Computed values

compound	space group	system	functional	result	expt.
BiSi3	Im-3m	+2% biaxial strain in the (001) plane	PBEsol	average volume per atom 21.2 Å^3/atom	-
iron tribromide (FeBr₃)	R3̄, rhombohedral	-	LDA+U	maximum atom-resolved spin moment 3.940 Bohr magnetons	ordered moment 4.9 μB (single crystal, for Fe, 4.8 K, single-crystal neutron diffraction)
ZnCuRh₄O₈	F4̄3m, cubic	-3.6% (111) biaxial strain	PBE	average DOS within approximately ±0.4 eV of the Fermi level 0.393 states/eV per atom; energy difference ΔE with respect to the unstrained lattice 21.43 meV atom⁻¹	-
NaCl-type lanthanum monosulphide	-	+2% biaxial strain in (001), no Poisson relaxation	PET-OMat-S (machine-learned potential)	lowest zone-center optical phonon frequency (negative if imaginary) 224.9 cm^-1	-